RhAl8 [I4/mmm] by r²SCAN => lattice constant a 8.383 Å, lattice constant c 3.913 Å, density 3.850 g/cm³, mean distance to the nearest neighbour 2.715 Å, shortest distance between two atoms 2.691 Å
TaW₃N₄ [P6̄m2], S_N (next to 3 Ta and 3 W), 1 in 16 by r²SCAN => lattice constant a 2.905 Å, lattice constant c 11.65 Å, mean distance from the doped site to its 6 nearest neighbours 2.357 Å, change in volume per atom 3.063 %
Zr₃O [R3̄c], Pb_Zr, 1 in 24 by r²SCAN => lattice constant a 5.658 Å, lattice constant c 15.60 Å, mean distance from the doped site to its 2 nearest neighbours 2.717 Å, change in volume per atom 0.636 %
MgZn3O4 [P21/m] by r²SCAN => lattice constant a 5.203 Å, lattice constant b 3.009 Å, lattice constant c 9.974 Å
TiRh₅Zn₂ [I4/mmm] by r²SCAN => lattice constant a 3.949 Å, lattice constant c 14.03 Å
NiCu4Al2 [Cm] by r²SCAN => lattice constant a 8.384 Å, lattice constant b 3.585 Å, lattice constant c 5.627 Å, density 7.238 g/cm³, mean distance to the nearest neighbour 2.484 Å, β of the conventional cell 95.56 °
Hf₄Zr₃C₂N₅ [P1] by r²SCAN => lattice constant a 3.247 Å, lattice constant b 3.248 Å, lattice constant c 18.60 Å
Ta₂MoSe₄Te₂ [P3m1] by r2SCAN+rVV10 => lattice constant a 3.474 Å, lattice constant c 20.71 Å
Cs2VCl4Br2 [I4/mmm], Ba substituting for Cs, 1 in 8 by r²SCAN => lattice constant a 7.357 Å, lattice constant c 10.34 Å, mean distance from the doped site to its 12 nearest neighbours 3.523 Å, change in volume per atom -2.059 %
Li₂In₂STe₃ [C2], I_Te (site 1 of 2), 1 in 12 by r²SCAN => lattice constant a 13.72 Å, lattice constant b 6.388 Å, lattice constant c 6.246 Å, mean distance from the doped site to its 4 nearest neighbours 2.987 Å, change in volume per atom 1.304 %
Ba₃ScNb₂O₉ [P3̄m1], Cs_Ba (site 2 of 2), 1 in 6 by PBEsol => lattice constant a 5.789 Å, lattice constant c 7.105 Å, mean distance from the doped site to its 12 nearest neighbours 2.944 Å, change in volume per atom 0.628 %
Sr3In2Sn2 [Immm], Ge substituting for Sn, 1 in 10 by r²SCAN => lattice constant a 4.596 Å, lattice constant b 5.000 Å, lattice constant c 20.61 Å, mean distance from the doped site to its 2 nearest neighbours 2.729 Å, change in volume per atom -1.020 %
YSc2InN4 [Cmmm], Cd substituting for In, 1 in 6 by r²SCAN => lattice constant a 6.512 Å, lattice constant b 9.363 Å, lattice constant c 3.300 Å, mean distance from the doped site to its 6 nearest neighbours 2.363 Å, change in volume per atom 0.148 %
D03 triiron aluminide, Li_Fe (next to 8 Fe), 1 in 24 by r²SCAN => lattice constant a 5.791 Å, mean distance from the doped site to its 8 nearest neighbours 2.466 Å, change in volume per atom 0.249 %
TiAgF₆ [P1̄] by r²SCAN => lattice constant a 5.070 Å, lattice constant b 5.198 Å, lattice constant c 5.502 Å [lab value: a = 5.16, b = 5.161, c = 5.675 Å (powder, on the paper's own axes)]
MgGa₂SnN₄ [Pm], As_N (next to 3 Ga and 1 Mg), 1 in 16 by HSE06 => lattice constant a 5.402 Å, lattice constant b 3.348 Å, lattice constant c 5.811 Å, mean distance from the doped site to its 4 nearest neighbours 2.377 Å, change in volume per atom 4.482 %
Nb₅Te₄ [I4/m], Mn_Nb (7-fold site), 1 in 15 by r²SCAN => lattice constant a 10.24 Å, lattice constant c 4.088 Å, change in volume per atom 7.104 %
La₃Ir₈In [R3m], Ga_In, 1 in 4 by r²SCAN => lattice constant a 5.436 Å, lattice constant c 26.26 Å, mean distance from the doped site to its 16 nearest neighbours 3.240 Å, change in volume per atom 0.112 %
magnesium cyanamide [Pnma], S_N (site 2 of 2), 1 in 16 by HSE06 => lattice constant a 11.16 Å, lattice constant b 3.304 Å, lattice constant c 4.833 Å, mean distance from the doped site to its nearest neighbour 1.700 Å, change in volume per atom 4.934 %
C₇NH₃Se [P1] by r2SCAN+D3(BJ) (remark: doubtful: two programs disagree under rVV10) => lattice constant a 3.905 Å, lattice constant b 5.968 Å, lattice constant c 12.21 Å
Ga₄AlP₃Sb₂ [Cm], Ge_Ga (site 2 of 4), 1 in 12 by r²SCAN => lattice constant a 13.54 Å, lattice constant b 4.045 Å, lattice constant c 9.945 Å, mean distance from the doped site to its 4 nearest neighbours 2.553 Å, change in volume per atom 0.497 %
Ca₃SiO [Imma] by HSE06 => lattice constant a 6.654 Å, lattice constant b 9.413 Å, lattice constant c 6.678 Å, density 2.610 g/cm³, mean distance to the nearest neighbour 2.510 Å, mean distance from Si to its 12 nearest neighbours 3.334 Å [lab value: a = 6.67, b = 9.43, c = 6.67 Å (powder X-ray diffraction, on the paper's own axes)]
Sc₂GeTe₄ [C2/m], Al_Ge, 1 in 5 by r²SCAN => lattice constant a 15.40 Å, lattice constant b 4.143 Å, lattice constant c 7.253 Å, mean distance from the doped site to its 6 nearest neighbours 2.913 Å, change in volume per atom -1.440 %
Ba₆RhPd₂Au [R3], Mn_Rh, 1 in 4 by r²SCAN => lattice constant a 7.999 Å, lattice constant c 21.48 Å, mean distance from the doped site to its 7 nearest neighbours 3.297 Å, change in volume per atom 1.438 %
Li₂MnF₅ [C2/c] by HSE06 => lattice constant a 10.00 Å, lattice constant b 4.963 Å, lattice constant c 7.438 Å [lab value: a = 10.016, b = 4.948, c = 7.408 Å (on the paper's own axes)]
GaAl6P7 [R3], Cd substituting for Al (site 2 of 2), 1 in 12 by r²SCAN => lattice constant a 10.26 Å, lattice constant c 9.561 Å, mean distance from the doped site to its 4 nearest neighbours 2.529 Å, change in volume per atom 1.494 %
SrAuSi [P6̄m2] by r²SCAN (remark: doubtful: the k-mesh, or the interpolation on it, may be too coarse) => lattice constant a 4.272 Å, lattice constant c 4.666 Å
YFeGe [I4/mmm], Zn_Ge, 1 in 10 by PBEsol => lattice constant a 4.017 Å, lattice constant c 13.28 Å, mean distance from the doped site to its 4 nearest neighbours 2.485 Å, change in volume per atom 0.219 %
Ta₂WSe₄Te₂ [P3m1], S_Te (site 1 of 2), 1 in 8 by r2SCAN+rVV10 => lattice constant a 3.465 Å, lattice constant c 20.67 Å, mean distance from the doped site to its 3 nearest neighbours 2.409 Å, change in volume per atom -0.805 %
double perovskite Ca₂FeOsO₆ [P2₁/c] by PBEsol (remark: doubtful) => lattice constant a 5.318 Å, lattice constant b 5.511 Å, lattice constant c 9.274 Å [lab value: a = 5.393, b = 5.508 Å (on the paper's own axes)]
Mg₃HfIn₄ [C2/m], Cd_Mg (next to 4 Hf and 8 In), 1 in 12 by PBEsol => lattice constant a 6.295 Å, lattice constant b 6.284 Å, lattice constant c 9.277 Å, mean distance from the doped site to its 12 nearest neighbours 3.115 Å, change in volume per atom 0.061 %
Mo₄C₃Si [Pmm2], B_C (site 2 of 3), 16.7% B by r²SCAN => lattice constant a 2.973 Å, lattice constant b 6.049 Å, lattice constant c 5.173 Å, mean distance from the doped site to its 6 nearest neighbours 2.334 Å, change in volume per atom 0.823 %